DFT results

Within WC, substitutional fluorine on the oxygen site (F_O) in a sheet of SnO (25% F) is found to have a density of states within about 0.4 eV of the Fermi level of 0.403 states/eV per atom. A (0001) film of CdSnO3 (about 15 Å thick (on the ordered crystal's own axes), with Mg for the outermost Cd) was studied in HSE06@PBE, where its computed band gap equals 3.30 eV. Substitutional gold on the nickel site (Au_Ni) in NiO in R-3m (1 in 14) was studied in PBEsol, where its lattice constant a equals 2.963 Å, its lattice constant c equals 7.124 Å, its mean distance from the doped site to its 6 nearest neighbours equals 2.343 Å and its change in volume per atom equals 3.221 %. A neutral F vacancy in matlockite-type BaFCl in P4/nmm (24-atom cell) was studied in r2SCAN, where its net spin moment of the cell equals 1 μB and its largest spin moment on one atom equals 0.032 μB. TiVO4 in P-42_1m was studied in PBE (remark: without LO-TO splitting), where its top optical phonon equals 718 cm⁻¹. Within PBEsol, an atomically thin sheet of Zr3Se4S2 is found to have an energy of formation of -1.40 eV per atom. A (100)-oriented surface of rutile WO2 in P4_2/mnm (12.5 Å film) was studied in AM05, where its density of states within about 0.2 eV of the Fermi level equals 0.279 states/eV per atom. Within EAM (force field), CoCu in P-3m1 is found to have a bulk modulus of 145 GPa. Within PBEsol, a (110)-oriented surface of Ga2Cu in Fm-3m (6.1 Å film) is found to have a mean distance to the nearest neighbour of 2.504 Å, a distance between the film's outermost nuclei of 4.153 Å and a shortest distance between two atoms of 2.499 Å. MnZnS2 in P4/mmm was studied in LDA, where its longitudinal speed of sound in a polycrystal equals 5.562 km/s, its transverse speed of sound in a polycrystal equals 3.189 km/s and its elastic Debye temperature equals 428.8 K. A (110)-oriented surface of zinc-blende GaN (8.0 Å film) was studied in LAK, where its electron affinity equals 4.13 eV. Experiment gives GaN (P63mc) an electron affinity of 4.1 eV. Within optB88-vdW, Al6AsP5 in Cm is found to have a hole mass (harmonic mean over directions) of 0.336 m_e. Within PBEsol, the (0001) surface of Au2Cu in P-3m1 (6.6 Å film) is found to have a density of states within about 0.2 eV of the Fermi level of 0.314 states/eV per atom. vacancy-ordered double perovskite Cs2PbCl6 in Fm-3m was studied in HSE06@PBE, where its computed smallest direct gap equals 2.517 eV. Within PBEsol, Ga2AlInO6 in Cm is found to have an energy of mixing from GaAlO3 and GaInO3 in the Cm structure of -17.14 meV/atom. The (110) surface of tetragonal zircon BiVO4 in I41/amd (10.3 Å film) was studied in HSEsol, where its computed band gap equals 3.71 eV. A neutral ruthenium-on-lanthanum antisite (Ru_La) in LaRu2P2 in I4/mmm (25-atom cell) was studied in PBE, where its density of states within about 0.4 eV of the Fermi level equals 0.442 states/eV per atom. Within GFN1-xTB (tight binding), Be6TeSe5 in Cm is found to have a volume of 17.8 Å³ per atom. Within PET-OMat-S (machine-learned potential), a (11-20)-oriented surface of Al2Cu in P-3m1 (7.1 Å film) is found to have a surface energy of 1.09 J/m². Within LDA, an atomically thin sheet of Pt2SSe3 in Cm (1 layer) is found to have a cleavage energy of 0.47 J/m². The (11-20) surface of NiAgIn3 in P3m1 (9.3 Å film) was studied in PBE, where its work function equals 4.22 eV. Within PBE, a neutral missing lead atom (v_Pb) in clausthalite (PbSe) (32-atom cell) (remark: doubtful) is found to have a net spin moment of the cell of 0.327 μB and a largest spin moment on one atom of 0.020 μB. S substituting for N (site 2 of 8) in Ge5SiN8 in Pm (1 in 16) was studied in PBE (remark: doubtful: it includes the strain energy of another functional's geometry), where its substitution energy equals 2.49 eV. Substitutional cadmium on the indium site (Cd_In) (next to 1 In and 3 Te) in In3GaTe2Se2 in P3m1 (1 in 12) was studied in r2SCAN+D3(BJ), where its lattice constant a equals 4.103 Å, its lattice constant c equals 17.01 Å, its mean distance from the doped site to its 4 nearest neighbours equals 2.786 Å and its change in volume per atom equals -1.100 %. HfGeO4 in Cmmm was studied in PET-OMat-S (machine-learned potential), where its volume equals 11.3 Å³ per atom. Measurements on HfGeO4 (I41/a) find a volume of 10.34 Å³/atom (diffraction). Al4SbAs3 in P-43m was studied in PET-MAD-S 1.6 (machine-learned potential), where its bulk modulus equals 62 GPa. WTe2CrO12 in Pmm2 was studied in PBE (remark: doubtful), where its density equals 5.204 g/cm³, its mean distance to the nearest neighbour equals 1.830 Å, its lattice constant a equals 5.309 Å, its lattice constant b equals 10.59 Å, its lattice constant c equals 3.877 Å and its mean distance from W to its 5 nearest neighbours equals 1.880 Å. Within r2SCAN, substitutional chlorine on the selenium site (Cl_Se) in Cd3Se2Te in Cmc2_1 (1 in 12) is found to have a computed widest gap near the Fermi level of 1.095 eV and a computed gap between filled and empty levels of 0.000 eV. Mg3Cd2O5 in Immm was studied in PET-OMat-S (machine-learned potential), where its volume equals 11.3 Å³ per atom. Within rev-vdW-DF2, the (11-20) surface of GeC5 in P3m1 (6.9 Å film) (remark: doubtful: it includes the strain energy of another functional's geometry) is found to have a surface energy of 1.33 J/m². A (111)-oriented surface of fcc Pd (13.4 Å film) was studied in PBE, where its surface energy equals 1.33 J/m². Measurements on Pd (fcc, Fm-3m) find a mean surface energy of 2.1 J/m². Within PBEsol, InAl3O6 in Cm is found to have a hole mass (harmonic mean over directions) of 2.829 m_e.